{"compound": "ZnGaGeN3", "space_group": "P2", "system": "no spin", "method": "hybrid DFT (HSE06)", "computed band gap [eV]": 2.08, "experimental value": "ZnGaGeN3 (alloy, P63mc): band gap 3.03 eV (diffuse reflectance)"}
{"compound": "Rb8In27Sb19", "space_group": "R3m", "method": "r2SCAN with spin-orbit coupling", "Rashba-like share of the spin pattern at the bottom of the conduction band (r2SCAN meta-GGA) [%]": 0.00, "valley splitting at the valence band maximum (r2SCAN) [meV]": 0.000}
{"compound": "CrLuO3", "space_group": "Pnma, orthorhombic", "method": "r2SCAN+U", "net spin moment [μ_B/atom]": 0.00}
{"compound": "VMg3S4", "space_group": "P6_3/mmc, hexagonal", "method": "r2SCAN+rVV10", "cell volume per atom [A^3/atom]": 17.0}
{"compound": "WC-type TaN", "system": "(10-10) face", "method": "DFT (r2SCAN)", "surface energy γ [J m⁻²]": 3.08}
{"compound": "full-Heusler SnTiCo2", "method": "DFT (r2SCAN)", "formation energy per atom [eV atom⁻¹]": -0.37, "experimental value": "formation enthalpy -154 kJ/mol (powder, 298 K, high-temperature direct synthesis calorimetry)"}
{"compound": "MgNi2O4", "space_group": "P4122", "method": "r2SCAN+U", "formation energy per atom [eV atom⁻¹]": -1.56}
{"compound": "MoSc3O6", "space_group": "R-3, rhombohedral", "method": "Meep, on r2SCAN+U with the gap of HSE06", "extinction ratio of the wire-grid polariser at a wavelength of 248 nm [dB]": 3.8, "wire-grid polarizer transmittance at 248 nm [%]": 87}
{"compound": "SrCu6O4", "space_group": "Pbcn", "method": "r2SCAN+U", "ρ_calc [g/cm3]": 5.43, "signed distance to the hull of all other phases (positive above) [meV atom⁻¹]": 46}
{"compound": "Ag3In8Ga", "space_group": "P422", "method": "r2SCAN, from the Fermi surface", "directionally averaged Drude plasma energy [eV]": 6.78}
{"compound": "In4Se5", "space_group": "I4/m", "method": "DFT (r2SCAN)", "net spin moment [μ_B/atom]": 0.00}
{"compound": "baddeleyite-type NbON", "system": "(11-1) face", "method": "DFT (r2SCAN)", "ionization energy [eV]": 6.53}
{"compound": "Re2MoCa2O12", "space_group": "C2/c, monoclinic", "system": "temperature: 300", "method": "Boltzmann equation in r2SCAN", "Tr(κL)/3 at 300 K from DFT (r2SCAN) and the Boltzmann transport equation [W/(m K)]": 1.26, "lowest principal lattice thermal conductivity at 300 K from the phonon Boltzmann equation with r2SCAN force constants [W/(m K)]": 1.14, "κph anisotropy ratio (max/min, 300 K, r2SCAN-BTE)": 1.21, "mean fractional phonon linewidth ⟨Γ/ω⟩ at T = 300 K from r²SCAN [%]": 3.6, "Wigner coherence term as a fraction of the total lattice thermal conductivity at 300 K (r2SCAN, Boltzmann transport) [%]": 30.24}
{"compound": "KAsSeS", "space_group": "Cc, monoclinic", "method": "r2SCAN+rVV10", "computed smallest direct band-gap energy Eg,dir [eV]": 1.75}
{"compound": "Fe5O8", "space_group": "P4_32_12, tetragonal", "system": "element: Fe", "method": "r2SCAN+U, harmonic", "r2SCAN+U frequency of the lowest zone-center optical mode (imaginary reported as negative) [1/cm]": 109, "ω_max(Γ) (r2SCAN+U, no LO-TO splitting) [1/cm]": 731, "wavenumber of the softest cell-doubling mode from r²SCAN+U (negative when imaginary) [1/cm]": 71, "imaginary soft-mode frequency from r2SCAN with a Hubbard U correction (most negative value, 0 if none) [1/cm]": 0, "upper limit of the r²SCAN+U phonon spectrum [1/cm]": 733, "average vibrational frequency from r2SCAN with a Hubbard U correction [1/cm]": 362}
{"compound": "V2Al3Y3O12", "space_group": "Ia-3d, cubic", "method": "DFT (r2SCAN)", "remark": "the magnetic order is undecided", "net spin moment [μ_B/atom]": 0.20}